Within revTPSS, LiAg$_2$Cl$_3$ (#69) is found to have a volume of 20.0 Å3/atom.
Within PBEsol, Sc$_6$Cu$_4$AlIn (#69) (remark: doubtful: it relaxed to a cell whose proportions differ from the given one's by over 8%) is found to have a volume of 17.9 Å3/atom.
Within r2SCAN, Ni$_3$Sb$_4$ (#12) (under 7.5 GPa pressure) is found to have a volume of 17.5 Å3/atom.
Within EAM (force field), Fe2Co3 (R-3m) is found to have a volume of 11.3 Å3/atom.
Within r2SCAN, ScTiHf$_2$Pd$_{12}$ (#139) (-0.5% axial strain in the [100] direction) is found to have a volume of 15.5 Å3/atom.
Within PET-MAD-S 1.6 (machine-learned potential), Ti$_7$W$_5$ (#65) (under biaxial strain of -1.5% in the (001) plane) is found to have a volume of 16.3 Å3/atom.
Within SevenNet-l3i5 (machine-learned potential), Pd$_3$In (#221) (+0.8% axial strain in the [111] direction) is found to have a volume of 16.6 Å3/atom.
Within PBEsol, Li2YbErF8 (I-4) is found to have a volume of 11.5 Å3/atom.
ZnCdSb$_8$ (#2) was studied in PBEsol, where its volume equals 29.3 Å3/atom.
ScNi$_2$Si$_3$ (#139) (+1% axial strain in the [100] direction) was studied in PET-MAD-S 1.6 (machine-learned potential), where its volume equals 14.1 Å3/atom.
Within HSE06, Hg2Pb2SSe3 (P3m1) is found to have a volume of 33.3 Å3/atom.
Within r2SCAN, SrCu2F6 (C2/m) is found to have a volume of 14.5 Å3/atom.
In the lab, Ta (P-421m) shows a volume of 18.44 Å³/atom (295 K, diffraction). Ta (#66) was studied in HSE06, where its volume equals 18.5 Å3/atom.
Measurements on SrTiO3 (Pm-3m) find a volume of 11.91 Å³/atom (diffraction). Within PBEsol+U, SrTiO$_3$ (#160) (remark: doubtful) is found to have a volume of 11.9 Å3/atom.
U$_3$RuRh$_2$Sn$_3$ (#174) (under biaxial strain of +0.5% in the (0001) plane) was studied in PBEsol, where its volume equals 20.1 Å3/atom.
Within PBEsol, PbHgZnSe3 (P3m1) is found to have a volume of 29.3 Å3/atom.